First-principles data

- Sr2MnWO6 (P21/c): HSE calculated lowest direct bandgap 2.92 eV
- orthorhombic CsBaCuO2 (Pnma, orthorhombic), temperature: 300: HSE κph at 300 K along the most thermally conductive direction, from the BTE at the HSE06 level 1.74 W m-1 K-1, isotropic average of κl at 300 K in the absence of isotopic disorder (HSE06 Boltzmann transport calculation) 1.61 W m-1 K-1, 4ph share of the total scattering rate of heat-carrying phonons at 300 K (HSE06 phonon BTE) 10.4 %, phonon mean free path at 50% cumulative lattice thermal conductivity at 300 K (BTE, HSE06) 20.4 nm, BTE-calculated a-axis lattice thermal conductivity κL at T = 300 K at the HSE06 level 1.34 W m-1 K-1, b-axis lattice thermal conductivity at 300 K (HSE06, phonon BTE) 1.74 W m-1 K-1
- wurtzite MgS: HSE calculated band gap 4.5 eV
- hexagonal Tl3MnO4 (P6_3, hexagonal): PBEsol with ACBN0's U's average ACBN0 Hubbard U on the p orbitals of the most electronegative anion 6.0 eV
- monoclinic Ac2ThSc3Bi4Sb2 (C2/m, monoclinic): r²SCAN E_f -1.0 eV atom⁻¹
- monoclinic BaPtP2O7 (C2/c, monoclinic): r²SCAN+rVV10 magnetization M 0.0 μB/atom
- orthorhombic Ca2Si (Pnma): r²SCAN bulk modulus K 39 GPa
- orthorhombic ZnCoS2 (Pmc2_1, orthorhombic): Boltzmann equation in r²SCAN+rVV10 (remark: without scattering by spins) max/min LTC anisotropy at 300 K (DFT-r2SCAN + BTE) 1.12, r2SCAN BTE phonon thermal conductivity κph in the direction of poorest heat conduction at 300 K 31.60 W m-1 K-1, average lattice thermal conductivity at 300 K (r2SCAN+rVV10) 33.1 W m-1 K-1
- tetragonal RbBa2HfO4F (I4/mcm, tetragonal): r²SCAN E_f -3.2 eV atom⁻¹
- tetragonal CuBO2 (I-42d, tetragonal), temperature: 300, grain: 20: r²SCAN+U largest principal value of the r2SCAN+U BTE lattice thermal conductivity tensor at 300 K 8.92 W m-1 K-1, average κL at 300 K without isotope scattering (r2SCAN+U, phonon BTE) 8.72 W m-1 K-1, r2SCAN+U BTE 4ph share of heat-carrying phonon scattering at T = 300 K 23.5 %, MFP above which phonons contribute half of κL at 300 K from the Boltzmann transport equation with r²SCAN+U 43.3 nm, lattice thermal conductivity along the a axis at 300 K from the Boltzmann transport equation with r2SCAN+U 8.49 W m-1 K-1, κ_lat,b (300 K, BTE, r²SCAN+U) 8.49 W m-1 K-1
- Si4B12O13 (P-3m1): HSE calculated lowest direct bandgap 3.18 eV
- wolframite-type FeWO4: r²SCAN+U V/N 11 A^3/atom [expt.: volume 11.13 Å³/atom (diffraction)]
- wurtzite BeTe (P6_3mc, hexagonal): HSE06+D3 V/N 21 A^3/atom
- hexagonal BaCa2Bi3 (P-62m, hexagonal): anisotropic Eliashberg theory in r²SCAN Tc within anisotropic Migdal-Eliashberg theory at the r2SCAN level 0.0 K
- LiSbO2 (Pbcn), (100) surface: r²SCAN+rVV10 surface energy per unit area 0.1 J/m²
- pilsenite (Bi4Te3): r²SCAN+D4 bulk modulus K 34 GPa
- rhombohedral Cu3WSbTe3 (R3m, rhombohedral): r²SCAN calculated density 7.15 g/cm³, cohesive energy (E_coh) 3.66 eV atom⁻¹
- zinc-blende GeSi (F-43m): a model fitted to full electron-phonon transport (PBEsol, on bands fitted to HSE06's, with spin-orbit coupling) peak directionally averaged thermoelectric power factor for holes, predicted by a model fit to full matrix elements 44 μW/(cm K²)
- monoclinic ZnPt3O4 (P2/m, monoclinic), spin-orbit: if heavy: Eliashberg theory (on r²SCAN's linear response, with PBEsol's spin-orbit correction) r2SCAN superconducting transition temperature from isotropic Eliashberg theory including any spin-orbit correction 0.0 K, anisotropic Eliashberg Tc with the r2SCAN functional (incl. SOC correction, if any) 0.0 K, electron-phonon coupling constant λ 0.10, ωln 12.4 meV, Sommerfeld coefficient γ (r2SCAN, SOC-corrected where applicable) 3.21 mJ/(mol K²), λ × mean-squared phonon energy from r2SCAN (SOC correction included, if any) 73 meV²
- orthorhombic ZnAlSbTe (Pmn2_1, orthorhombic): r²SCAN+rVV10 E_f -0.4 eV atom⁻¹
- Ba3Cu2O5 (Immm): Boltzmann equation in the hybrid HSE06 (remark: without scattering by spins) lattice thermal conductivity anisotropy ratio κ_max/κ_min at 300 K (BTE, HSE06) 1.42, lowest directional lattice thermal conductivity at 300 K from the Boltzmann transport equation with HSE06 3.74 W m-1 K-1, directionally averaged HSE06 κL at 300 K 4.47 W m-1 K-1
- triclinic C12H11BNF3 (P1, triclinic): G0W0@r²SCAN calculated difference between the direct and fundamental G0W0 band gaps without excitonic effects 0.02 eV
- Er7In9O24 (R-3): DFT-LDA dimensionless Fröhlich parameter α (electrons) 1.10, binding energy of the large electron polaron 76.6 meV, large-polaron mass m_pol (electrons) 0.367 m0, optical dielectric constant entering the Fröhlich polaron model 4.42, zero-frequency permittivity ε(0) used in polaron modelling 11.8, mean LO-phonon energy ELO 69 meV
- trigonal ScHfZrN3 (P3m1, trigonal), (10-13) facet: r²SCAN surface energy per unit area 1.9 J/m²
- rhombohedral CsFeF6 (R-3, rhombohedral), (01-12) facet: r²SCAN+U surface energy per unit area 0.1 J/m²
- monoclinic Si15As11 (P2/m, monoclinic): HSE calculated lowest direct bandgap 1.07 eV
- cubic Ca3GeCl3 (Pm-3m, cubic), (310) facet: r²SCAN+rVV10 surface energy per unit area 0.5 J/m²
- kesterite Cu2ZnGeS4 (I-4, tetragonal): HSE06 with independent particles, at long wavelengths static-limit birefringence Δn(0) at the HSE06 independent-particle level 0.008, n(0) (HSE06, IPA) 2.49 [expt.: refractive index 2.65 (at 886 nm, variable-angle spectroscopic ellipsometry)]
- tetragonal Sn4As3Se (I4/mmm, tetragonal): r²SCAN V/N 25 A^3/atom
- orthorhombic K6Ta3Nb3O12(BO3)4 (Pmc2_1, orthorhombic): HSE calculated band gap 3.8 eV
- Sb2SeS2 (Pnma): TASK calculated Eg^dir − Eg (TASK) 0.12 eV
- orthorhombic SiSF8 (Cmm2, orthorhombic): HSE06+D3 V/N 16 A^3/atom